Computed values

When PdLi (Pm-3m) is measured, the volume is 13.19 Å³/atom (diffraction). Calculations on CsCl-type PdLi [Pm-3m] with LAK yield a volume of 14.1 Å³/atom. With PET-OMat-S (machine-learned potential), we obtain for CuPN$_{2}$ [I-42d] (+0.8% [001] uniaxial strain) a volume of 9.8 Å³/atom. With PBEsol, we obtain for NbWCN [Pm] a volume of 10.5 Å³/atom. With rVV10, we obtain for Li$_{2}$HfI$_{6}$ [P-31m] a volume of 34.0 Å³/atom. With PBEsol, we obtain for La$_{2}$SbTe [P4/mmm] a volume of 33.1 Å³/atom. With PET-OMat-S (machine-learned potential), we obtain for Ta2FeCoNi4 [Cmmm] a volume of 12.4 Å³/atom. Calculations on TaNbCo$_{2}$Ge$_{2}$ [P-4m2] with PBEsol yield a volume of 15.0 Å³/atom. With LDA, we obtain for Cs$_{2}$KCuF$_{6}$ [Fm-3m] a volume of 16.4 Å³/atom. Calculations on N [P63/mmc] (at 1 GPa) with rev-vdW-DF2 yield a volume of 18.1 Å³/atom. With PET-OMAD-S (machine-learned potential), we obtain for Ba$_{2}$PtH$_{4}$ [I4/mmm] a volume of 16.7 Å³/atom. With PET-OMat-S (machine-learned potential), we obtain for Nb$_{3}$W$_{5}$ [Cmmm] a volume of 16.9 Å³/atom. Calculations on Zr2TaC3 [Immm] with PET-MAD-S 1.6 (machine-learned potential) yield a volume of 12.4 Å³/atom. With PET-OMAD-S (machine-learned potential), we obtain for SnPbGe$_{2}$ [P-4m2] a volume of 30.1 Å³/atom. With r2SCAN, we obtain for CdGaSbS [R3m] (biaxially strained by -1.6% in the (11-20) plane) a volume of 26.6 Å³/atom. Calculations on NaLaIn2Br6 [R3] with PBEsol yield a volume of 35.6 Å³/atom. With PBEsol, we obtain for Ti$_{3}$NbPd$_{8}$ [Immm] a volume of 15.1 Å³/atom.